* holmium orthoferrite (HoFeO₃): revPBE formation energy from the elements -2.29 eV atom⁻¹; vs expt.: formation enthalpy -1364 kJ/mol (298.15 K, solid-state electrochemical cells and DSC)
* Sr₂CuO₂Br₂ (I4/mmm, No. 139): BLYP (remark: it relaxed far from the starting structure) formation energy from the elements -2.03 eV atom⁻¹
* ReB₄ (P6₃/mmc, No. 194): revPBE formation energy from the elements -0.18 eV atom⁻¹
* USi₃ (Pm3̄m, No. 221): BEEF-vdW, with its ensemble's spread formation energy from the elements -0.37 eV atom⁻¹; vs expt.: formation enthalpy -128.9 kJ/mol (tellurium reaction calorimetry)
* SbSBr (Pnma, No. 62): r2SCAN formation energy from the elements -0.51 eV atom⁻¹
* YAl2 (Fd-3m): LAK formation energy from the elements -0.57 eV atom⁻¹; vs expt.: formation enthalpy -151 kJ/mol (298 K)
* CrF₂ (P2₁/c, No. 14): HSE06+D3 (remark: D3 may have made this false) formation energy from the elements -2.82 eV atom⁻¹; vs expt.: formation enthalpy -778 kJ/mol, or -2.688 eV/atom (298 K)
* Li2In2SiSe6 (Cc): r²SCAN+D3 formation energy from the elements -0.91 eV atom⁻¹
* orthorhombic Ru₂Si₃: HSEsol formation energy from the elements -0.84 eV atom⁻¹
* tetragonal Heusler Rh₂FeSn: r2SCAN formation energy from the elements -0.38 eV atom⁻¹
* rocksalt NaH: PBE formation energy from the elements -0.20 eV atom⁻¹; vs expt.: formation enthalpy -13.8 kcal/mol
* B2 CoAl (Pm-3m): PBEsol formation energy from the elements -0.62 eV atom⁻¹; vs expt.: formation enthalpy -110 kJ/mol
* cerussite (PbCO3) (Pnma): r²SCAN0 formation energy from the elements -1.48 eV atom⁻¹; vs expt.: formation enthalpy -699.2 kJ/mol (cerussite, 298.15 K)
* NiO (Fm3̄m, No. 225): optB88-vdW formation energy from the elements -0.85 eV atom⁻¹; vs expt.: formation enthalpy -240 kJ/mol (cubic, 298 K)
* CaF2 (Fm-3m): PBE0 formation energy from the elements -4.10 eV atom⁻¹; vs expt.: formation enthalpy -290.3 kcal/mol
* γ-LiAlO₂: MS2 formation energy from the elements -2.81 eV atom⁻¹; vs expt.: formation enthalpy -1190 kJ/mol (298 K, Kubaschewski's thermochemical tables)
* lacunar spinel AlV₄S₈ (F4̄3m, No. 216): LDA formation energy from the elements -1.11 eV atom⁻¹
* GdIr2 (Fd-3m): vdW-DF2 formation energy from the elements -0.88 eV atom⁻¹; vs expt.: formation enthalpy -210 kJ/mol, or -0.71 eV/atom (powder, direct synthesis calorimetry)
* tetragonal FeTe: rVV10 formation energy from the elements 0.01 eV atom⁻¹
* EuIrGe₃ (I4mm, No. 107): vdW-DF-cx formation energy from the elements -0.65 eV atom⁻¹
* spinel ZnCr₂S₄ (Fd3̄m, No. 227): RPBE formation energy from the elements -0.73 eV atom⁻¹
* buetschliite (K₂Ca(CO₃)₂): BLYP formation energy from the elements -2.07 eV atom⁻¹
* Li(H₂SeO₃)(HSeO₃) (Pc, No. 7): rev-vdW-DF2 formation energy from the elements -1.11 eV atom⁻¹; vs expt.: formation enthalpy -1371.7 kJ/mol (single crystal, 298.15 K, solution calorimetry)
* BeAl₆O₁₀ (P2₁/c, No. 14): r²SCAN+rVV10 formation energy from the elements -3.33 eV atom⁻¹; vs expt.: BeAl6O10 (phase not stated): formation enthalpy -5619.1 kJ/mol (298 K)
* AlB2-type VB₂ (P6/mmm, No. 191): vdW-DF2 formation energy from the elements -0.56 eV atom⁻¹; vs expt.: formation enthalpy -48.7 kcal/mol (298 K)
* CdCr₂S₄ thiospinel: PBEsol formation energy from the elements -0.70 eV atom⁻¹
* ilmenite-type CoTiO₃: PBE formation energy from the elements -2.08 eV atom⁻¹; vs expt.: formation enthalpy -1207 kJ/mol (298 K)
* Pb₄(BO₃)₂(SO₄) (P2₁/c, No. 14): rev-vdW-DF2 formation energy from the elements -1.75 eV atom⁻¹
* BiSbTeSe₂ (R3m, No. 160): revPBE+D3 formation energy from the elements -0.30 eV atom⁻¹
* Na₇Co₂O₆ (C2/c, No. 15): BLYP formation energy from the elements -1.43 eV atom⁻¹
* C15 LaIr₂: r²SCAN0 formation energy from the elements -0.89 eV atom⁻¹
* Na₂Ti₆O₁₃ (C2/m, No. 12): BLYP formation energy from the elements -3.04 eV atom⁻¹; vs expt.: formation enthalpy -6320 kJ/mol (powder, 298.15 K, hydrofluoric acid solution calorimetry)